Task: estimate the r2SCAN meta-GGA result for a mercury atom occupying an indium lattice site (Hg(In)) (site 1 of 2) in trigonal GaIn2N3 (P3m1, No. 156) (1 in 8).
Answer: lattice constant a 3.411 Å, lattice constant c 8.523 Å, mean distance from the doped site to its 4 nearest neighbours 2.259 Å and change in volume per atom 0.575 %

Q: What does DFT (PBEsol) give for Ge substituting for Al in NiAl2 (I4/mmm) (1 in 18)?
A: The lattice constant a is 3.143 Å, the lattice constant c is 8.025 Å, the mean distance from the doped site to its 10 nearest neighbours is 2.639 Å and the change in volume per atom is 0.627 %.

Q: What does r2SCAN meta-GGA give for As substituting for Se in Cd2SeTe (R3m) (1 in 7)?
A: The lattice constant a is 4.463 Å, the lattice constant c is 22.17 Å, the mean distance from the doped site to its 4 nearest neighbours is 2.589 Å and the change in volume per atom is -0.385 %.

Q: What does r2SCAN meta-GGA give for a sulfur atom occupying a chlorine lattice site (S(Cl)) in cubic AsCa3Cl3 (Pm-3m, No. 221) (1 in 12)?
A: The lattice constant a is 5.751 Å, the mean distance from the doped site to its 4 nearest neighbours is 2.741 Å and the change in volume per atom is -0.014 %.

Q: What does DFT (PBEsol) give for a selenium atom occupying a phosphorus lattice site (Se(P)) in trigonal As2Ga4PSb (P3m1, No. 156) (1 in 4)?
A: The lattice constant a is 4.074 Å, the lattice constant c is 13.26 Å, the mean distance from the doped site to its 4 nearest neighbours is 2.601 Å and the change in volume per atom is 1.431 %.

Task: estimate the DFT (PBEsol) result for F substituting for N in Ti2CN (R-3m) (1 in 7).
Answer: lattice constant a 3.015 Å, lattice constant c 14.83 Å, mean distance from the doped site to its 6 nearest neighbours 2.277 Å and change in volume per atom 1.469 %

In the lab, Cl2Sn (Pnma) shows a = 7.793, b = 4.43, c = 9.207 Å (diffraction, on the paper's own axes).
Task: estimate the rev-vdW-DF2 result for PbCl2-type Cl2Sn.
Answer: lattice constant a 7.709 Å, lattice constant b 4.385 Å and lattice constant c 9.194 Å

Q: What does PBE+D3(BJ) give for an antimony atom occupying a selenium lattice site (Sb(Se)) in trigonal S3SeVW (P3m1, No. 156) (1 in 4)?
A: The lattice constant a is 3.151 Å, the lattice constant c is 12.39 Å, the mean distance from the doped site to its 3 nearest neighbours is 2.800 Å and the change in volume per atom is 0.662 %.

Q: What does DFT (PBE) give for tetragonal Br2Cs2I4Sn (I4/mmm, No. 139)?
A: The lattice constant a is 8.374 Å, the lattice constant c is 11.78 Å, the density is 4.230 g/cm³, the mean distance to the nearest neighbour is 3.110 Å and the shortest distance between two atoms is 2.682 Å.

Q: What does rev-vdW-DF2 give for MoSSe (P-6m2)?
A: The lattice constant a is 3.232 Å and the lattice constant c is 12.67 Å.

Task: estimate the r2SCAN meta-GGA result for Ta6C2N (P312).
Answer: lattice constant a 5.360 Å and lattice constant c 4.920 Å

Task: estimate the DFT (PBE) result for Hf substituting for Nb in NaNbO3 (R3c) (1 in 6).
Answer: lattice constant a 5.570 Å, lattice constant c 13.95 Å, mean distance from the doped site to its 3 nearest neighbours 2.033 Å and change in volume per atom 1.613 %

Q: What does DFT (PBE) give for a cadmium atom occupying a gallium lattice site (Cd(Ga)) in rhombohedral GaInPSb (R3m, No. 160) (1 in 7)?
A: The lattice constant a is 4.265 Å, the lattice constant c is 21.67 Å, the mean distance from the doped site to its 4 nearest neighbours is 2.719 Å and the change in volume per atom is 0.121 %.

Q: What does DFT (PBEsol) give for tetragonal O8PbSiZr2 (I-4m2, No. 119)?
A: The lattice constant a is 6.769 Å, the lattice constant c is 6.494 Å, the density is 6.091 g/cm³, the mean distance to the nearest neighbour is 1.880 Å and the mean distance from Zr to its 4 nearest neighbours is 2.125 Å.

Task: estimate the DFT (PBE) result for cubic Au3Cd (Pm-3m, No. 221).
Answer: lattice constant a 4.200 Å

Q: What does DFT (PBEsol) give for an aluminum atom occupying a silicon lattice site (Al(Si)) (10-fold site) in monoclinic Ge2Si2TiZr (C2, No. 5) (12.5% Al)?
A: The lattice constant a is 5.032 Å, the lattice constant b is 8.589 Å, the lattice constant c is 5.094 Å, the mean distance from the doped site to its 10 nearest neighbours is 2.809 Å and the change in volume per atom is 0.898 %.